Simulation summary

trigonal Ga2AlP2As (space group P3m1) by GGA-PBE => elastic constant C33 150.8 GPa, elastic constant C44 40.88 GPa, hole conductivity effective mass (directional harmonic mean) 0.182 m_0
TiN, constrained to the ZrN lattice by PET-OMAD-S (machine-learned potential) (remark: without LO-TO splitting) => maximum zone-center phonon frequency (no LO-TO splitting) 321 cm^-1
Ag2F3 (space group R-3c) by r²SCAN => density of electronic states g(E) within roughly 0.2 eV on either side of the Fermi level 1.072 states/eV per atom
cubic BaZrO3 (space group Pm-3m) by GGA-PBEsol => E_form -3.38 eV atom⁻¹; vs measured: formation enthalpy -1779.5 kJ/mol, or -3.6886 eV/atom (298 K)
SiC (space group P3m1) by GGA-PBE => mean atomic volume 10.6 Å^3/atom; vs measured: SiC (R3m): volume 10.33 Å³/atom (diffraction)
CuF2, ultrathin sheet by GGA-PBEsol => largest single-site spin moment (m_max) 0.704 μB
monoclinic PtPdNi2Si4 (space group Pm), +2% (010) biaxial strain by PW91 => density of electronic states g(E) within roughly 0.2 eV on either side of the Fermi level 0.360 states/eV per atom, strain energy per atom 5.901 meV per atom, mean in-plane stress σ_∥ (positive = tensile) 2.782 GPa
rhombohedral Mg2SiGeO6 (space group R3) by MACE-MPA-0 (machine-learned potential) => bulk elastic modulus 176 GPa
B2 OsZr by GGA-PBE => mean atomic volume 17.7 Å^3/atom; vs measured: volume 17.37 Å³/atom (diffraction)
NbVN2 (space group Pmma) by MACE-MPA-0 (machine-learned potential) => G_H 138.8 GPa, Young's modulus (Voigt–Reuss–Hill average) 359.1 GPa
rhombohedral Al2PBi (space group R3m) by GGA-PBEsol => D(E_F) 0.032 states/eV per atom
orthorhombic GaB5As6 (space group Pmm2), -3% uniaxial deformation along [001] by DFT-LDA => mean atomic volume 14.3 Å^3/atom